WNbSSe₃ (space group #156) by r2SCAN → electronic density of states near the Fermi level (within about 0.4 eV) 0.395 states/eV per atom
Ta₂YLaO₈ (space group #5) by r2SCAN (remark: doubtful: it includes the strain energy of another functional's geometry) → E_f -3.5 eV atom⁻¹
Fe₂RbAs₂(101) slab (space group #139), film thickness 7.2 Å by PBEsol (remark: doubtful) → near-EF spin polarization -52.40 %
Ga₂AsBi(11-20) slab (space group #160), film thickness 4.2 Å by LDA → surface energy σ 0.5 J/m^2
ordered Sn₀.₅Ge₀.₅Se₀.₅Te₀.₅(110) slab (space group #99), film thickness 8.9 Å by PBE → valence band maximum below the vacuum level 4.4 eV
ordered W₀.₆Mo₀.₄Si₂ (space group #69) by WC → electronic density of states near the Fermi level (within about 0.4 eV) 0.124 states/eV per atom
ordered Ga₀.₇₅Al₀.₂₅As(010) slab (space group #8), film thickness 4.1 Å by PBE → mean nearest-neighbour distance 2.433 Å, film thickness measured between the outermost atomic centers 2.558 Å, shortest interatomic distance 2.424 Å
hcp Ag(0001) slab, film thickness 4.8 Å by SCC-DFTB (tight binding) → electronic density of states near the Fermi level (within about 0.2 eV) 0.348 states/eV per atom
FeSbAs (space group #31), neutral Fe vacancy, vs. pure elements, 24 atoms/cell by RPBE (remark: doubtful: it includes the strain energy of another functional's geometry) → formation enthalpy 1.2 eV
Ge (space group #206) by MACE-MPA-0 (machine-learned potential) → mean atomic volume 22 Å3/atom; vs expt.: Ge (Fd-3m): volume 22.64 Å³/atom (298 K, diffraction)
PdCo(11-20) slab (space group #187), film thickness 6.6 Å by PBEsol → total magnetic moment per atom 1.1 μB/atom
zinc-blende CuI, neutral Cu vacancy, supercell size: 32 atoms by LDA → theoretical widest gap in the density of states around EF 1.744 eV, theoretical E_LUMO − E_HOMO 0.000 eV; vs expt.: undoped CuI (γ, F-43m): band gap 3.1 eV (direct)
cubic AlAs(110) slab, film thickness 8.1 Å by HSE06@PBE → theoretical band gap 1.9 eV; vs expt.: bulk AlAs (F-43m): band gap 2.16 eV (298 K)
B19 Mg₀.₅Cd₀.₅(110) slab, film thickness 6.9 Å by r2SCAN → work function Φ 3.9 eV
Ni₂PtFe(110) slab (space group #47), film thickness 8.3 Å by EAM (force field) → surface energy σ 2.2 J/m^2
FeCo(010) slab (space group #65), film thickness 8.0 Å by LDA → work function Φ 4.7 eV